{"compound": "Bi2TcO5", "space_group": "C2/c", "method": "r2SCAN meta-GGA", "maximum on-site magnetic moment [μ_B]": 1.65, "saturation magnetisation μ_0M_s [T]": 0.00, "energy of the lowest non-ferromagnetic order relative to the ferromagnetic state [meV per magnetic atom]": -63}
{"compound": "NH₄PCl₄", "space_group": "No. 4", "method": "r²SCAN+D4", "mass density [g cm⁻³]": 1.75, "energy relative to competing phases [meV per atom]": 31}
{"compound": "V₃Rh₅", "space_group": "No. 38", "method": "r2SCAN meta-GGA", "mass density [g cm⁻³]": 10.24, "E_coh [eV atom⁻¹]": 5.56}
{"compound": "InGaF₆", "space_group": "No. 148", "method": "r2SCAN meta-GGA", "cell volume per atom [Å^3/atom]": 13}
{"compound": "CsLa₃O₄F₂", "space_group": "No. 164", "method": "r²SCAN+rVV10", "formation energy [eV atom⁻¹]": -3.7}
{"compound": "Ba₂PbTeO₆", "space_group": "No. 12", "method": "HSE06 hybrid DFT", "cell volume per atom [Å^3/atom]": 16}
{"compound": "RbCaScF₆", "space_group": "No. 46", "method": "r2SCAN meta-GGA", "calculated min. direct gap [eV]": 7.26}
{"compound": "Os3Al2Ge3", "space_group": "P-1", "method": "HSE06 hybrid DFT", "calculated bandgap energy [eV]": 0.7}
{"compound": "Co₃Ni₃BP₂", "space_group": "No. 189", "method": "r2SCAN meta-GGA", "cell volume per atom [Å^3/atom]": 10}
{"compound": "CsK₂RuO₄", "space_group": "No. 2", "method": "r2SCAN meta-GGA", "total magnetic moment per atom [Bohr magnetons per atom]": 0.0}
{"compound": "ZrO2", "space_group": "I4/mmm", "lab value": "ZrO2 (monoclinic, P21/c): smallest direct gap 5.3 eV (electron energy loss spectroscopy)", "method": "HSE06 hybrid DFT", "calculated min. direct gap [eV]": 5.98}
{"compound": "SrCaAu₂Si₂", "space_group": "No. 187", "method": "r2SCAN meta-GGA", "mass density [g cm⁻³]": 7.38, "E_coh [eV atom⁻¹]": 4.04, "density of states at the Fermi level [per eV per atom]": 0.29}
{"compound": "Ba₂LaBiO₆", "space_group": "No. 148", "method": "r²SCANh", "total magnetic moment per atom [Bohr magnetons per atom]": 0.0}
{"compound": "Mn₂TlAsTe", "space_group": "No. 99", "method": "r2SCAN meta-GGA", "cell volume per atom [Å^3/atom]": 30}
{"compound": "LuScIrZn", "space_group": "No. 129", "method": "r2SCAN meta-GGA", "shear modulus [GPa]": 47, "modulus of elasticity [GPa]": 124}
{"compound": "6R-lead iodide", "space_group": "No. 166", "lab value": "PbI2 (hexagonal, P-3m1): band gap 2.57 eV", "method": "HSE06 hybrid DFT", "calculated bandgap energy [eV]": 3.0}